Computed values

formula, space group, system, method, bulk modulus B_0 [GPa], measured
Na2YS2F, #65, fixed Na2YSe2F cell, SevenNet-0 (machine-learned potential), 40, -
In2PAs, R-3m, -, PET-OMat-S (machine-learned potential), 60, -
CaSi2, #213, -, DFT (r2SCAN), 69, -
MoAg, #166, -, EAM (force field), 130, -
cubic BN, -, -, rev-vdW-DF2, 378, "bulk modulus 395 GPa (zinc blende, single crystal, 295 K, x-ray diffraction in diamond anvil cell)"
ordered Ta0.5Nb0.5Ru, #123, -, DFT-PBEsol, 255, -
ordered Hf0.5Zr0.5N, #123, -, PET-OMat-S (machine-learned potential), 247, -
Sn3SSeTe, #156, -, DFT (r2SCAN), 34, -
ordered HgS0.2Te0.8, #160, -, PET-OMat-S (machine-learned potential), 34, -
Ba3ZrSn2O9, #164, -, MACE-MPA-0 (machine-learned potential), 136, -
ordered CdS0.5Se0.5, #160, -, PW91, 51, -
CuAu-ordered Ga2PAs, P-4m2, -, r2SCAN+D3(BJ), 80, -